Calculated properties

optB88-vdW run on BaO3 [Aea2], at 10 GPa (remark: without LO-TO splitting) finished: ω_max(Γ) = 877 cm-1
r2SCAN run on HgGa4P4Se [R3m, rhombohedral], biaxially strained by +0.75% in the (0001) plane (remark: without LO-TO splitting) finished: ω_max(Γ) = 375 cm-1
PET-OMat-S (machine-learned potential) run on L12 CrPt3, +1.5% biaxial strain parallel to (001), zero out-of-plane strain (remark: without LO-TO splitting) finished: ω_max(Γ) = 185 cm-1
r2SCAN run on rutile vanadium(IV) oxide (remark: without LO-TO splitting) finished: ω_max(Γ) = 645 cm-1 [experiment: VO2 (low-temperature phase, P21/c): highest zone-centre phonon 710 cm⁻¹ (infrared-active, E perpendicular to a_m, infrared spectroscopy)]
SevenNet-0 (machine-learned potential) run on In3Al2P4Sb [Imm2, orthorhombic], -0.8% uniaxial deformation along [100] (remark: without LO-TO splitting) finished: ω_max(Γ) = 373 cm-1
PET-MAD-S 1.6 (machine-learned potential) run on Nb2Ti2CN2 [Imm2, orthorhombic] (remark: without LO-TO splitting) finished: ω_max(Γ) = 668 cm-1
PET-OMat-S (machine-learned potential) run on NbTiMn4 [F-43m, cubic] (remark: without LO-TO splitting) finished: ω_max(Γ) = 338 cm-1
r2SCAN run on GeZr2C3 [P3m1] (remark: without LO-TO splitting) finished: ω_max(Γ) = 715 cm-1
SevenNet-l3i5 (machine-learned potential) run on KBiF4 [P4/mmm, tetragonal] (remark: without LO-TO splitting) finished: ω_max(Γ) = 356 cm-1
PBEsol run on alpha-quartz germanium oxide [P3121, trigonal], biaxially strained by +3% in the (0001) plane (remark: without LO-TO splitting) finished: ω_max(Γ) = 908 cm-1 [experiment: unstrained GeO2 (P3121): highest zone-centre phonon 960 cm⁻¹ (Raman)]
PBEsol run on LuCo4Ga [F-43m, cubic] (remark: without LO-TO splitting) finished: ω_max(Γ) = 345 cm-1
PET-OMAD-S (machine-learned potential) run on SrTaP2O8 [C2/m, monoclinic], biaxially strained by -2% in the (001) plane (remark: without LO-TO splitting) finished: ω_max(Γ) = 1172 cm-1
MACE-MPA-0 (machine-learned potential) run on La6MnZnN2 [I4/mmm, tetragonal] (remark: without LO-TO splitting) finished: ω_max(Γ) = 283 cm-1
PET-MAD-S 1.6+D3(BJ) (machine-learned potential) run on AgInCl4 [I-4, tetragonal], at 1.5 GPa (remark: without LO-TO splitting) finished: ω_max(Γ) = 326 cm-1
r2SCAN run on TiPdAu [I4mm, tetragonal] (remark: without LO-TO splitting) finished: ω_max(Γ) = 214 cm-1
PBEsol run on SrPd2Sn2 [C2/m, monoclinic] (remark: without LO-TO splitting) finished: ω_max(Γ) = 191 cm-1
r2SCAN run on La3Y2LuSb3P3 [Cm, monoclinic] (remark: without LO-TO splitting) finished: ω_max(Γ) = 244 cm-1
HSE03 run on Cu2AgZn [P4/mmm, tetragonal], with the lattice vectors of Pd2AgZn (remark: without LO-TO splitting) finished: ω_max(Γ) = 160 cm-1
PBEsol run on SrLaZnIn [F-43m, cubic] (remark: without LO-TO splitting) finished: ω_max(Γ) = 126 cm-1
PBEsol run on Zr2Ir3Cd2 [R-3m] (remark: without LO-TO splitting) finished: ω_max(Γ) = 203 cm-1
PBEsol run on TiNbC2 [Pmm2, orthorhombic] (remark: without LO-TO splitting) finished: ω_max(Γ) = 571 cm-1
PBEsol run on PtTe [R3m, rhombohedral] (remark: without LO-TO splitting) finished: ω_max(Γ) = 198 cm-1 [experiment: PtTe (R-3m): highest zone-centre phonon 185.1 cm⁻¹ (film, Raman)]
PBEsol run on Pb5Si2C [Cmm2, orthorhombic] (remark: without LO-TO splitting) finished: ω_max(Γ) = 910 cm-1
HSE06+D3 run on ScBrI2 [C2/m, monoclinic], at 1.5 GPa (remark: without LO-TO splitting) finished: ω_max(Γ) = 274 cm-1
PBEsol run on AlGe2Sb [I-42d, tetragonal], biaxially strained by +0.8% in the (001) plane (remark: without LO-TO splitting) finished: ω_max(Γ) = 357 cm-1
LDA run on vanadium(IV) telluride [P-3m1, trigonal], [1-100], [0001] shear strain component = +2.4% (remark: without LO-TO splitting) finished: ω_max(Γ) = 292 cm-1
r2SCAN run on KLiPdCl6 [P312, trigonal], biaxially strained by -0.8% in the (11-20) plane (remark: without LO-TO splitting) finished: ω_max(Γ) = 347 cm-1
r2SCAN run on Ag2HgGeSe2Te2 [Fmm2, orthorhombic], -3% uniaxial deformation along [100] (remark: without LO-TO splitting) finished: ω_max(Γ) = 247 cm-1
rVV10 run on aluminium monosulfide [Fmm2, orthorhombic] (remark: without LO-TO splitting) finished: ω_max(Γ) = 481 cm-1
HSE06 run on GaAl5SbAs5 [P3m1, trigonal] (remark: without LO-TO splitting) finished: ω_max(Γ) = 391 cm-1
PET-MAD-S 1.6 (machine-learned potential) run on SrMg2H6 [P-31m, trigonal], biaxially strained by -0.75% in the (11-20) plane (remark: without LO-TO splitting) finished: ω_max(Γ) = 1363 cm-1
r2SCAN run on RbK4AuP2 [R-3m] (remark: without LO-TO splitting) finished: ω_max(Γ) = 307 cm-1